Computed values

Compound, Space group, Case, lab value, Method, Remark, Result
ordered Sc0.5In0.5N, P-3m1, uniaxially strained by +1.2% along [0001], -, PBE, without LO-TO splitting, highest zone-center phonon 603 cm⁻¹
wurtzite GaAs, P63mc, -0.75% biaxial strain in the (0001) plane, -, PBEsol, -, strain normal to the (0001) plane 0.322 %
Lu2MnGeTe5, P3m1, keeping the Sc2MnGeTe5 lattice, -, rev-vdW-DF2, -, mean distance to the nearest neighbour 2.894 Å; mean distance from the Lu site to its 6 nearest neighbours 2.996 Å
PbSi3Ge4, Pm, -, -, PET-MAD-S 1.6 (machine-learned potential), -, formation energy 0.15 eV per atom
Sn3PtS7Se, R3m, -, -, PW91, doubtful, electron effective mass 0.52 electron masses
Pb2SbTaO6, P4/mmm, external pressure of 8 GPa, -, PET-MAD-S 1.6 (machine-learned potential), -, volume 13.6 Å³ per atom
B1 lithium chloride, -, uniaxially strained by +1% along [111], -, BLYP, -, "energy relative to the unstrained cell 0.237 meV/atom; uniaxial stress, positive in tension 0.567 GPa"
wurtzite cadmium(II) telluride, -, -, "CdTe (P63mc): band gap = 1.47 eV (film, UV-Vis absorption)", HSE06@PBE, -, theoretical smallest direct gap 1.274 eV
Pt3Zn3Sb2, Pmm2, external pressure of 2 GPa, -, PBEsol, -, lattice constant a 4.811 Å; lattice constant b 6.100 Å; lattice constant c 4.539 Å; density 12.78 g/cm³; mean distance to the nearest neighbour 2.625 Å; shortest distance from Zn to its first shell of neighbours 2.565 Å
Ca2SnTiO6, Pmm2, -, -, LDA, doubtful: it includes the strain energy of another functional's geometry, formation energy -2.99 eV per atom
chromium(III) tantalate, Pmn2_1, FM ordering, "CrTaO4 (alloy, P42/mnm): band gap = 2.82 eV (UV-vis diffuse reflectance)", r2SCANh, "doubtful: the step to a band edge, which was taken from another method's bands, may not hold here", theoretical band gap 1.65 eV
Cu2Cd5, P63/mmc, +0.75% uniaxial strain along [0001], -, PBE, -, density of states within about 0.4 eV of the Fermi level 0.259 states/eV per atom
Hf2Co12P7, P-6, FM ordering, -, PBEsol, -, volume 11.1 Å³ per atom
ordered HgS0.25Se0.25Te0.5, Amm2, -, -, r2SCAN, -, theoretical band gap 0.00 eV
dimagnesium titanate, P-3m1, -, -, PBEsol, -, theoretical smallest direct gap 4.415 eV
ordered Mg0.5Cd0.25Zn0.25Te, Pm, -, -, MACE-MPA-0 (machine-learned potential), -, bulk modulus 36 GPa
Sn2Ge5Se7, C2/m, uniaxially strained by -1% along [001], -, PBEsol, -, lattice constant a 17.49 Å; lattice constant b 4.021 Å; lattice constant c 9.797 Å; density 5.999 g/cm³; mean distance to the nearest neighbour 2.754 Å; shortest distance from Ge to its first shell of neighbours 2.703 Å
GaAl6As5Sb2, R3m, (0001) plane strained biaxially by +1.6%, -, PBEsol, -, strain normal to the (0001) plane -0.834 %
Si4GeC3, P-43m, uniaxially strained by -2% along [111], -, r2SCAN, -, volume 12.5 Å³ per atom
cobalt metal, Fm-3m, -, "C12 = 160 GPa (298 K), C44 = 92 GPa (298 K), Poisson's ratio = 0.337 (β (fcc), 298 K); Co (P63/mmc): transverse speed of sound = 3.1 km/s (293 K); Co (cubic close-packed (fcc), nanocrystalline, Fm-3m): ordered moment = 1.8 μB (film, 21.6 nm, for Co, 300 K, SQUID magnetometry); Co (hcp, P63/mmc): longitudinal speed of sound = 5.73 km/s (293 K)", r2SCAN, -, elastic constant C12 176.6 GPa; elastic constant C44 171.6 GPa; largest spin moment on one atom 1.892 μB; Poisson's ratio (Hill average) 0.280; longitudinal speed of sound in a polycrystal 6.339 km/s; transverse speed of sound in a polycrystal 3.504 km/s
SnGeSi, Imm2, -, -, r2SCAN, -, volume 25.4 Å³ per atom
Cu2NF, P-4m2, -, -, PBE, without LO-TO splitting, highest zone-center phonon 642 cm⁻¹
InAlMgO4, R3m, under +4.5% shear between [11-20] and [0001], -, LDA, -, energy relative to the unstrained cell 4.790 meV/atom; shear stress 3.096 GPa
MoReSe4, -, 2D sheet, -, LDA, -, density of states within about 0.2 eV of the Fermi level 0.425 states/eV per atom